Computed values

At the r²SCAN level, a Zr atom occupying a Nb lattice site (ZrNb) in Ti<sub>2</sub>NbB<sub>4</sub> in Immm (1 in 5) shows a unit-cell parameter a of 3.069 Å, a b-axis lattice constant of 3.308 Å, a unit-cell parameter c of 13.84 Å, a mean dopant–neighbour distance over the 12 closest atoms of 2.472 Å and a relative change in volume per atom of 1.105 %.
According to r²SCAN, a Sr atom occupying a vanadium lattice site (Sr<sub>V</sub>) in t-lanthanum vanadate (1 in 6) has a unit-cell parameter a of 7.501 Å, a unit-cell parameter c of 6.670 Å, a mean dopant–neighbour distance over the 4 closest atoms of 2.358 Å and a relative change in volume per atom of 2.605 %.
According to r²SCAN, Sr2PdTeO6 in C2/m has a unit-cell parameter a of 10.76 Å, a b-axis lattice constant of 5.406 Å and a unit-cell parameter c of 5.050 Å.
According to r²SCAN, a Bi atom occupying a Te lattice site (BiTe) (site 1 of 2) in Zn<sub>8</sub>S<sub>3</sub>Se<sub>3</sub>Te<sub>2</sub> in P3m1 (1 in 6) has a unit-cell parameter a of 4.001 Å, a unit-cell parameter c of 26.49 Å, a mean dopant–neighbour distance over the 4 closest atoms of 2.615 Å and a relative change in volume per atom of 0.110 %.
According to r²SCAN, P substituting for N in NbCrN in P4/nmm (1 in 8) has a unit-cell parameter a of 3.056 Å, a unit-cell parameter c of 7.482 Å, a mean dopant–neighbour distance over the 6 closest atoms of 2.339 Å and a relative change in volume per atom of 4.875 %.
As measured, La2W3O12 (C2/c) has a = 7.871, b = 11.828, c = 11.643 Å (powder XRD, on the paper's own axes) and a density of 6570 kg/m³, or 6.57 g/cm³. According to r²SCAN, La2W3O12 in C2/c has a unit-cell parameter a of 7.924 Å, a b-axis lattice constant of 11.84 Å, a unit-cell parameter c of 11.72 Å, a density ρ of 6.547 g cm⁻³, a ⟨d<sub>NN</sub>⟩ of 1.878 Å and an interaxial angle β in the conventional cell of 109.6 degrees.
According to HSE06, Y<sub>2</sub>ScIn<sub>3</sub>Se<sub>6</sub> in C2/m has a unit-cell parameter a of 7.051 Å, a b-axis lattice constant of 12.20 Å, a unit-cell parameter c of 8.065 Å, a density ρ of 5.209 g cm⁻³, a ⟨d<sub>NN</sub>⟩ of 2.894 Å and an interaxial angle β in the conventional cell of 106.9 degrees.
At the r²SCAN level, an As atom occupying an In lattice site (AsIn) in In<sub>2</sub>S<sub>3</sub> (indium(III) sulfide) in R-3c (1 in 12) shows a unit-cell parameter a of 6.589 Å, a unit-cell parameter c of 17.73 Å, a mean dopant–neighbour distance over the 6 closest atoms of 2.594 Å and a relative change in volume per atom of -0.427 %.